DFT results

Q: What does r2SCAN meta-GGA give for a freestanding [110]-oriented nanowire, 1.04 nm in diameter, of cubic Mo [Im-3m] (periodic cell of 24 atoms, current parallel to the wire, at 300 K) (remark: not checked against measurements; magnetic here, unlike the bulk, perhaps spuriously)?
A: The Sharvin conductance is 7.45 G₀, the area-normalized ballistic conductance is 0.683 ×10¹⁵ S/m², the bulk-normalized ballistic conductance per area is 0.594, the CRTA conductivity divided by the bulk value at identical τ is 0.262 and the majority-spin fraction of the ballistic conductance is 52 %.

Task: estimate the ωB97M-V//PBE0-D3(BJ) result for the gas-phase reaction Ru(chd)(CO)3 → Ru(chd)(CO)2 + CO (chd: 1,3-cyclohexadiene) (remark: this method missed its lab check).
Answer: reaction enthalpy at 298 K 158.8 kJ/mol

Q: What does r2SCAN meta-GGA give for a junction of two Cu3Au-type Al3Sc(111) electrodes separated by a layer of C with an areal density of 3.5 atoms nm⁻² (stack order bottom → top, close-packed atomic rows parallel, both electrodes aligned) (remark: this method missed its lab check; an idealized interface; a lower structure may exist)?
A: The work of separation W_sep at the weakest plane is 2.45 J m⁻².

Task: estimate the r²SCAN ΔSCF result for a Ga atom (with a share of the trapped electrons; neighbours O at 1.86, 1.92 and 1.99 Å; nearest metal In at 2.73 Å; 1.74 Å from the defect) at an O vacancy holding one H (charge -1; as H on metal; the missing O was bonded to 2 In and 1 Ga; nearest metals Ga at 1.7 Å, In at 1.8 Å, In at 2.2 Å, Ga at 3.3 Å and Zn at 3.5 Å) in InGaZnO4 (amorphous, quench rate = 3 K/ps) (remark: not checked against measurements; a learned potential made the glass; it may ionize in a larger cell; metals trap two of the electrons, and in HSE06 such forms are almost never as stable as charge +1; without the cell's charged background, about 0.2 eV higher per unit of positive charge).
Answer: gallium 2p core-level binding energy minus its mean value in the film without defects -0.80 eV

Q: What does DFT-LDA give for cation-anion co-doped HfO2 (La on 6.25% of metal sites, F on 3.12% of anion sites) in the antipolar orthorhombic Pbca phase (cell and ions relaxed to zero stress, single Hf30La2O62F2 SQS cell) (remark: not checked against measurements)?
A: The E − E_Pca2_1 is -12.0 meV per formula unit.

Q: What does HSE06 hybrid DFT give for oxygen-vacancy–nitrogen complex near the interface of an amorphous HfO2 film on amorphous InGa3Zn2O8 (z = 2.0 Å into amorphous HfO2, with z = 0 at interface 1) (remark: one site in one model; this method missed its lab check)?
A: The isotropic N-14 hyperfine coupling constant of the atom with the largest spin density, charge state 0 is 30.3 MHz.

Task: estimate the HSE06-D3(BJ)//r²SCAN+rVV10 result for the reaction O-H* + Hf(MeCp)2Me2 → O-Hf(MeCp)2Me* + CH4 (Hf(MeCp)2Me2 = dimethylbis(methylcyclopentadienyl)hafnium) on amorphous TiO2 with 4.1×10¹⁴ OH/cm² (supercell area of 1.46 nm²) (remark: not checked against measurements; one patch of a glass that a learned potential made).
Answer: final-state energy with products adsorbed, relative to reactants at infinite separation -3.42 eV, reaction energy including product desorption, relative to the separated reactants -3.09 eV and by-product desorption energy 0.33 eV

Q: What does B3LYP-D4/C-PCM with no outer waters give for aqueous [Al(C3H2O4)(OH)(H2O)3] (octahedral, singlet, ligand bound by 2 carboxyl O; ligand, in any protonation state: malonate)?
A: The maximum harmonic vibrational wavenumber is 3852 cm^-1.

Experiment gives NiAl (Pm-3m) a work function of 4.8 eV (single crystal, (110) face).
Q: What does r²SCAN+rVV10//rev-vdW-DF2 give for the (100) surface of NiAl [Pm-3m] (outer planes as cut: Ni/Al/Ni/Al at depths of 0.0/1.4/2.9/4.3 Å) (remark: not checked against measurements)?
A: The work function is 4.66 eV.

Task: estimate the RPBE//rev-vdW-DF2 result for the reaction SiHF2* → SiF2* + H* on Ir(211) (remark: the saddle is mainly another motion than the bond's breaking).
Answer: energy barrier for the surface reaction from the adsorbed initial state 0.01 eV

Task: estimate the HSE06-D3//r²SCAN+rVV10 result for Zr(NEtMe)4 adsorbed on α-cristobalite SiO2(101) with 2.4 OSiMe3 and 2.4 OH per nm² (coverage 0.61 per nm², intact) (remark: not checked against measurements; one of several forms of this termination).
Answer: adsorption energy E_ads (negative = exothermic) -0.93 eV

Q: What does harmonic transition-state theory on r²SCAN+rVV10//rev-vdW-DF2 give for the Langmuir–Hinshelwood step acac(a) + NH3(a) → Hacac(a) + NH2(a) over Rh(211) (Hacac: acetylacetone (enol), acac: acetylacetonate) (remark: the same calculation in rev-vdW-DF2 missed its lab check on barriers; a lower minimum lies just before the saddle; the slab's lower magnetic state isn't used)?
A: The base-10 logarithm of the per-site forward rate constant in s⁻¹ at 200 °C and unit coverages is 2.3, the base-10 logarithm of the per-site forward rate constant in s⁻¹ at 300 °C and unit coverages is 3.8 and the base-10 logarithm of the per-site forward rate constant in s⁻¹ at 400 °C and unit coverages is 4.9.

Q: What does DFT (PBEsol) give for the band of the Al-Cl stretch of Cl bonded to Al and Mo (mixed with the motion of the slab's own bonds; 3 modes per cell) at the reacting site after the step MoOCl4 → MoOCl3* + Cl* on clean Al(111) surface (simulation cell of 1.1 nm²) (remark: not checked against measurements; the product may have lower forms)?
A: The out-of-plane IR intensity per cell is 11 km/mol.

Task: estimate the harmonic transition-state theory on optB88-vdW//rev-vdW-DF2 result for the reaction Ti(N(CH3)2)2(NH2)Cl* → Ti(N(CH3)2)2(HCl)(NH)* on N/Ti-terminated TiN(100) (remark: the same calculation in rev-vdW-DF2 missed its lab check on barriers).
Answer: log10 of the forward rate constant in s⁻¹ at 200 °C -10.0, log10 of the forward rate constant in s⁻¹ at 300 °C -5.5, log10 of the forward rate constant in s⁻¹ at 400 °C -2.3 and decadic logarithm of the backward rate coefficient in s⁻¹ at 300 °C 12.9

Q: What does LAK give for orthorhombic CaPdCd2 [Pnma] (r2SCAN-optimized geometry with lattice parameters c < a < b)?
A: The areal ballistic conductance for transport normal to the (001) plane is 0.419 ×10¹⁵ S/m², the areal ballistic conductance for transport normal to the (100) plane is 0.462 ×10¹⁵ S/m², the areal ballistic conductance for transport normal to the (010) plane is 0.510 ×10¹⁵ S/m², the areal ballistic conductance for transport normal to the (110) plane is 0.497 ×10¹⁵ S/m², the areal ballistic conductance for transport normal to the (101) plane is 0.437 ×10¹⁵ S/m² and the areal ballistic conductance for transport normal to the (011) plane is 0.439 ×10¹⁵ S/m².

Q: What does rev-vdW-DF2 give for dissociation of adsorbed SiH3F into SiH3* and F* on Si-terminated Mo5Si3(110) (remark: it probably has a faster way to split)?
A: The transition-state F–Si bond length for the bond being broken is 2.41 Å, the modulus of the imaginary harmonic frequency of the transition structure on a rigid slab is 150 cm^-1, the net charge on the adsorbate at the saddle point (Bader partitioning) is -0.97 e and the ZPE difference between transition state and initial state is -0.07 eV.

Q: What does r2SCAN meta-GGA give for an O atom (bonded to 1 Ga and 2 Zn; 3.87 Å from the defect) at an O vacancy (charge +2; the missing O was bonded to 4 Zn; nearest metals Zn at 2.0 Å, Zn at 2.1 Å, Zn at 2.2 Å, Zn at 2.8 Å and Zn at 3.3 Å) in amorphous In-Ga-Zn oxide (In:Ga:Zn = 1:1:4) (remark: such values missed their lab check; a learned potential made the glass)?
A: The electric quadrupole coupling constant C_Q of the O-17 nucleus is 3.98 MHz and the quadrupolar asymmetry is 0.21.

Q: What does ωB97X-D3(BJ) give for the formation of Zn(CH2)(CH3) and H2O from Zn(CH3)2 and OH via gas-phase abstraction?
A: The Hirshfeld charge q(Zn) in the first product is 0.46 e, the O–H internuclear separation for the new bond in the second-listed product is 0.96 Å, the Mayer bond order (MBO) of the newly formed O–H bond in the second product is 1.00 and the Hirshfeld charge at the O center of the second product is -0.33 e.

Q: What does r²SCAN+rVV10 give for a free-standing (-101) film of 8 cation layers cut from monoclinic (P21/c) HfO2 (with 2 × (O replaced by 2 F) on each face per 35 Å² cell) (remark: not checked against measurements)?
A: The mean cation Bader charge Q_B in cation layer 1 from the surface, averaged over the upper and lower faces is 2.70 e, the mean cation Bader charge Q_B in cation layer 2 from the surface, averaged over the upper and lower faces is 2.66 e, the mean cation Bader charge Q_B in cation layer 3 from the surface, averaged over the upper and lower faces is 2.65 e and the mean cation Bader charge Q_B in cation layer 4 from the surface, averaged over the upper and lower faces is 2.65 e.

Q: What does transition-state theory on r²SCAN+rVV10 give for the etch step (*Si)3SiH + H2O(g) + H2O(g) → (*Si)2SiH(OH) + *SiH + H2O(g) (H2O breaking the Si-Si back bond, with a second H2O as the proton's relay) on (111) surface of silicon with one H atop every top-layer Si atom (cell area 1.15 nm²) (remark: this method missed its lab check on barriers)?
A: The common logarithm of the elementary-step rate constant in s⁻¹ at 25 °C, referenced to the adsorbed state is -25.5, the common logarithm of the elementary-step rate constant in s⁻¹ at 250 °C, referenced to the adsorbed state is -10.5 and the common logarithm of the elementary-step rate constant in s⁻¹ at 600 °C, referenced to the adsorbed state is -2.6.

Task: estimate the r2SCAN meta-GGA result for LuNiGa4 [Cmcm] (r2SCAN structure, axes a < c < b).
Answer: Fermi velocity averaged over the Fermi surface 7.77 ×10⁵ m/s

Q: What does transition-state theory on optB88-vdW//r²SCAN+rVV10 give for tetrakis(dimethylamido)hafnium adsorbed on a full inhibitor layer of acetic acid (bound by AcOH → C2H3O2* + H*; 3.2 per nm²) on bare C54-phase TiSi2(001) (supercell area of 1.57 nm²) (remark: not checked against measurements; the slab has a lower form; with estimated vibrations)?
A: The Arrhenius activation energy for molecular desorption (250 °C) is 1.02 eV, the common logarithm of k_des in s⁻¹ for the molecularly adsorbed species leaving intact at 150 °C is 6.9, the common logarithm of k_des in s⁻¹ for the molecularly adsorbed species leaving intact at 250 °C is 9.3 and the common logarithm of k_des in s⁻¹ for the molecularly adsorbed species leaving intact at 350 °C is 10.8.

Task: estimate the r²SCAN+rVV10 result for bis(ethylcyclopentadienyl)ruthenium adsorbed on a full inhibitor layer of (dimethylamino)trimethylsilane (bound by SiMe3(NMe2) + H* → SiC3H9* + C2H7N; 2.8 per nm²) on Cu2O(100) slab with 5.6 bridge-bonded OH per nm² (native Cu oxide model) (supercell area of 1.43 nm²) (remark: not checked against measurements).
Answer: molecular adsorption energy (negative if bound) -0.68 eV

Q: What does r²SCAN+rVV10 give for the reaction B-O + H2 → B-H + H-O of one molecule with one B-O bond in borophosphosilicate glass with three B and two P to 14 Si (modelled as Si28B6P4O75) (at one 1.35 Å bond picked for a low transition state, with the attacked B bonded to 3 O, and the leaving O to 1 B and 1 Si at an angle of 134° to the bond, with the molecule beside it, before it reacts) (remark: the glass is a bond-switching model)?
A: The partial charge of the attacked boron from Bader analysis is 2.44 e, the QTAIM charge of the leaving O atom is -1.61 e, the Bader charge of the molecule-derived attacking H is -0.08 e and the transferred-H Bader charge is 0.09 e.